Sc3RhCu2 in No. 164, (10-10) surface plane, 11.8 Å thick by vdW-DF3-opt2 → density of states within about 0.2 eV of the Fermi energy 0.774 states/eV per atom
SrLiAgO2 in No. 115 by SevenNet-0 (machine-learned potential) → single-crystal elastic constant C11 93.01 GPa, single-crystal elastic constant C12 33.15 GPa, single-crystal elastic constant C13 55.17 GPa, single-crystal elastic constant C33 166.0 GPa, single-crystal elastic constant C44 -8.19 GPa, frequency of the highest optical mode at Γ in the computed cell 656.1 cm-1
Zr2V3Ir in No. 194, (10-10) surface plane, 13.3 Å thick by r2SCAN+SOC (remark: doubtful: it includes the strain energy of another functional's geometry) → surface energy γ 2.48 J/m2
Sc5CCl8 in No. 12, nitrogen substituting for chlorine (NCl) (site 2 of 4), 1 in every 16 substituted by DFT-HSE06 → density of states within about 0.4 eV of the Fermi energy 0.208 states/eV per atom
K2NiF4-type K2CoF4 by PBEsol+DMFT → computed energy gap 4.88 eV
Mg4La4Zn3CdIn4 in No. 215 by DFT-r2SCAN → cell volume per atom 24.9 Å³ per atom
LiPoO2Br in No. 11, (001) surface plane, 21.5 Å thick by r2SCAN+D3(BJ)-ATM → ionization potential 6.00 eV
CdGePAs in No. 9 by TASK → computed largest eigenvalue gap in the neighborhood of the Fermi level 1.172 eV, computed E_LUMO − E_HOMO 1.172 eV
Mg2Cd3Te5 in No. 160 by DFT-r2SCAN → computed smallest direct gap 1.653 eV [lab value: Cd0.6Mg0.4Te (alloy, F-43m): band gap 2.35 eV (film, 5 K)]
Pb2Sn2HgS5 in No. 8, (010) surface plane, 8.3 Å thick by DFT-HSE06 → ionization potential 5.03 eV
Zr2Sn3S10 in No. 164, bismuth substituting for tin (BiSn) (site 2 of 2), 1 in every 9 substituted by HSE06+D3(BJ) → computed largest eigenvalue gap in the neighborhood of the Fermi level 0.690 eV, computed E_LUMO − E_HOMO 0.000 eV
BaSrYTaO6 in I-4 by MN12-L (remark: doubtful) → directionally averaged hole effective mass (harmonic mean) 3.011 m_e
hexagonal ZnTe in No. 186 by DFT-HSE06 → cell length a 4.337 angstrom, lattice parameter c 7.129 angstrom [lab value: a = 4.31, c = 7.09 Å (wurtzite, 298 K)]
Ca5Sb3 in No. 193, bismuth substituting for antimony (BiSb), 1 in every 12 substituted by r2SCAN+SOC → density of states within about 0.4 eV of the Fermi energy 0.264 states/eV per atom
CuInGa3 in No. 11, (010) surface plane, 5.8 Å thick by r2SCAN+SOC → WF 4.49 eV
Cd8Se3Te5 in No. 8, zinc substituting for cadmium (ZnCd) (site 5 of 5), 1 in every 16 substituted by rMS-RPBEl (remark: doubtful: it includes the strain energy of another functional's geometry) → energy of substitution 0.05 eV